HSE06 gives Gd2BiO2 (I4/mmm) a cell volume per atom of 20.9 A^3/atom.
PET-OMAD-S (machine-learned potential) predicts that B2 RuGa (Pm-3m) (+0.75% biaxial strain in the (001) plane) has a lowest Γ-point phonon frequency excluding acoustic modes (imaginary reported as negative) of 215.4 cm⁻¹.
PBEsol+D3(BJ) predicts that In8Pb2AsP3 (Pm) has a D(E) averaged from about 0.4 eV below to about 0.4 eV above EF of 0.333 states/eV per atom.
HSE06 predicts that the potassium cadmium bismuth bromide KCdBiBr6 (P312) has a calculated Eg^dir of 4.407 eV, a polycrystalline shear modulus in the Voigt-Reuss-Hill approximation of 4.92 GPa, a VRH Young's modulus of 13.00 GPa, an elastic constant C11 of 26.60 GPa, an elastic constant C12 of 14.08 GPa and an elastic constant C13 of 8.07 GPa.
PET-OMat-S (machine-learned potential) gives intermetallic NbIr2Co (P4/mmm) a polycrystalline shear modulus in the Voigt-Reuss-Hill approximation of 161.9 GPa, a VRH Young's modulus of 404.0 GPa, an energy relative to the Cmcm phase of 20.00 meV atom⁻¹, a Poisson's ratio (Hill) of 0.247, a vL (polycrystal) of 5.556 km s⁻¹ and a transverse wave speed cT in a polycrystalline solid of 3.219 km s⁻¹.
HSE06+D3(BJ) gives VPt3Se4Te4 (P3m1) (spins alternating (0001) planes) a net spin moment of 0.00 μB per atom.
M06-SX predicts that hcp In has a calculated energy band gap of 0.00 eV. In experiments on In (I4/mmm), the band gap is 0 eV (a metal, no gap).
PET-OMat-S (machine-learned potential) predicts that intermetallic BaAu3Ni2 (P6/mmm) (remark: without LO-TO splitting) has a top zone-centre optical mode of 220 cm⁻¹.
r2SCAN predicts that intermetallic InBi2 (P6/mmm) (+1.6% uniaxial deformation along [1-100], cell otherwise fixed) has a nearest-neighbor distance averaged over all atoms of 3.317 angstrom, a smallest first-neighbour distance of bismuth of 3.317 angstrom and a d_max from Bi to its first coordination shell of 3.751 angstrom.
r2SCAN gives intermetallic MoCr4Zn (F-43m) a ρ_calc of 8.136 g/cc, a nearest-neighbor distance averaged over all atoms of 2.491 angstrom, an a-axis lattice constant of 6.705 angstrom and a ⟨d⟩ from the Zn site to its 16 NNs of 2.809 angstrom.
r2SCAN predicts that alpha-Li6UO6 (remark: without LO-TO splitting) has a top zone-centre optical mode of 719 cm⁻¹.
PBEsol gives the uranium iron silicide UFe4Si4 (I4/m) (+3.6% (001) biaxial strain) (remark: not the ground state) an a-axis lattice constant of 7.835 angstrom, a lattice constant c of 3.995 angstrom, a ρ_calc of 7.770 g/cc, a nearest-neighbor distance averaged over all atoms of 2.356 angstrom, a smallest first-neighbour distance of uranium of 3.194 angstrom and an εzz (z normal to the (001) plane) of -3.317 %.
SG4 predicts that β-cristobalite SiO2 (I-42d) has an average electron effective mass of 0.56 mₑ. Experiment gives SiO2 (amorphous) an electron mass of 0.5 m_e (film, tunnelling effective mass, thermally grown thin oxide, Fowler-Nordheim tunnelling).
PET-OMat-S (machine-learned potential) predicts that the manganese cobalt germanide MnCo2Ge (Fm-3m) (+0.8% (001) biaxial strain) has a cell volume per atom of 11.9 A^3/atom.
r2SCAN gives Li2Al2SeS3 (P1) (P1 configuration, 58% heteroatomic pairs) a hole effective mass (harmonic mean over directions) of 0.983 mₑ and an energy relative to the ordered C2 structure of 81.57 meV atom⁻¹.
PBEsol gives SiPdGe (Pnma) a formation energy from the elements of -0.22 eV atom⁻¹.
GW (G0W0@PBEsol) gives BaSrTi2O6 (Cm) a calculated Eg^dir of 3.891 eV. In the lab, BaSrTi2O6 (alloy, Pm-3m) shows a smallest direct gap of 3.96 eV (film, optical transmittance).
HSE06+D3 gives the molybdenum selenide MoSe2 (P-6m2) (at 1 GPa) a calculated Eg^dir of 2.045 eV and a median energy of optical excitations of 4.846 eV. As measured, MoSe2 (P63/mmc) at ambient pressure has a smallest direct gap of 1.54 eV (spectroscopic ellipsometry).
B1WC predicts that CO2 (Pa-3) has a calculated energy band gap of 8.51 eV.
MACE-MPA-0 (machine-learned potential) predicts that UReB3 (P63/mmc) (+2.4% uniaxial strain along [11-20]) (remark: without LO-TO splitting) has a top zone-centre optical mode of 843 cm⁻¹.
r2SCAN+rVV10 predicts that C4H11NO2S (Pmn21) has an average electron effective mass of 1.00 mₑ.
SevenNet-l3i5 (machine-learned potential) predicts that InSiO3 (P-31m) (in the unit cell of InGeO3) has an elastic constant C44 of 32.43 GPa, a Poisson's ratio (Hill) of 0.267, a vL (polycrystal) of 5.694 km s⁻¹, a transverse wave speed cT in a polycrystalline solid of 3.211 km s⁻¹ and a Debye temperature derived from elastic moduli of 429.4 K.
r2SCAN+D3(BJ) gives InSeCl (Pmmn) a cell volume per atom of 25.9 A^3/atom.
PBEsol predicts that Ga5N3P2 (R3m) (+3% (0001) biaxial strain) has a D(E) averaged from about 0.2 eV below to about 0.2 eV above EF of 0.048 states/eV per atom, an energy relative to the unstrained structure of 19.09 meV atom⁻¹ and a mean in-plane normal stress in the tension-positive convention of 6.730 GPa.
MACE-MPA-0 (machine-learned potential) predicts that MgMn4Se2Te3 (I-4m2) has a cell volume per atom of 30.6 A^3/atom.
vdW-DF predicts that LiNbO3-type ZnSnO3 (R3c) has a cell volume per atom of 12.2 A^3/atom.
MS1 predicts that PtNi3Se6 (R3) (remark: doubtful: it includes the strain energy of another functional's geometry) has a formation energy from the elements of -0.24 eV atom⁻¹.
r2SCAN gives Al3O (P6322) (on the lattice of Sc3O) a D(E) averaged from about 0.2 eV below to about 0.2 eV above EF of 0.337 states/eV per atom.
MACE-MPA-0 (machine-learned potential) predicts that Ti6TaAl5 (P2/m) has a polycrystalline shear modulus in the Voigt-Reuss-Hill approximation of 54.70 GPa, a VRH Young's modulus of 143.5 GPa, a Poisson's ratio (Hill) of 0.311, a vL (polycrystal) of 6.289 km s⁻¹, a transverse wave speed cT in a polycrystalline solid of 3.291 km s⁻¹ and a Debye temperature derived from elastic moduli of 430.3 K.
r2SCAN+D3(BJ) gives Be2Zn2STe3 (R3m) (+3.38% shear deformation between [11-20] and [0001]) an energy relative to the unstrained structure of 2.497 meV atom⁻¹ and a shear stress of 1.036 GPa.
LDA predicts that Pt4AuNi5 (P4/mmm) has a net spin moment of 0.33 μB per atom.
r2SCAN gives In2Ge2O7 (C2/m) (at 9 GPa) an average electron effective mass of 0.28 mₑ.